Calculated properties

CoCrN$_2$ (P6$_3$mc), keeping the CoMoN$_2$ lattice | MS-PBEl | net magnetic moment: 0.66 μB/atom
TiVS$_2$Se$_2$ (P$\bar{3}$m1) | r2SCAN+D3(BJ)+SOC | net magnetic moment: 0.17 μB/atom
BaSr$_2$NiO$_4$ (C2/c), external pressure of 5 GPa | GGA-PBEsol | net magnetic moment: 0.25 μB/atom
Sr$_2$CoO$_3$ (Immm) | GGA-PBEsol | net magnetic moment: 0.23 μB/atom
FeAg2Cu (P4/mmm) | TM | net magnetic moment: 0.71 μB/atom
TiCu$_7$ (Fm$\bar{3}$m), keeping the TiIr$_7$ lattice | optB86b-vdW (remark: doubtful) | net magnetic moment: 0.10 μB/atom
Ag$_2$CdVTe$_4$ (I$\bar{4}$2m), uniaxial strain ε = -0.5% along [001] | HISS (remark: doubtful: it relaxed to a cell whose proportions differ from the given one's by over 8%) | net magnetic moment: 0.13 μB/atom
cubic perovskite SrFeO$_3$ (Pm$\bar{3}$m), -1.5% (110) biaxial strain | LDA+SOC | net magnetic moment: 0.68 μB/atom; vs measured: unstrained SrFeO3 (Pm-3m): saturation moment per atom = 0.7 μB (in a saturating field, 4 K, pulsed-field magnetization along [111])
Ba$_2$V$_2$Se$_2$OF$_2$ (I4/mmm), uniaxial strain ε = -1.5% along [100] | r²SCAN (remark: not the ground state) | net magnetic moment: 0.67 μB/atom
GdCo2IrPt2 (Imma) | HSE (remark: doubtful: the cell isn't fully relaxed) | net magnetic moment: 2.05 μB/atom
LaBiRuAlO6 (R3), at 12 GPa | GGA-PBEsol | net magnetic moment: 0.10 μB/atom
CuAgMnSiTe$_4$ (I$\bar{4}$) | HSE | net magnetic moment: 0.62 μB/atom
CuAl2-type FeGe$_2$, +2.4% (110) biaxial strain | OFR2 | net magnetic moment: 0.48 μB/atom
Nb3CrC4 (Pm-3m), +1% biaxial strain in the (001) plane | LDA (VWN) | net magnetic moment: 0.25 μB/atom
Co4N (Pm-3m) | LDA | net magnetic moment: 1.21 μB/atom
RbOsF6 (R-3m) | HSE06+SOC | net magnetic moment: 0.36 μB/atom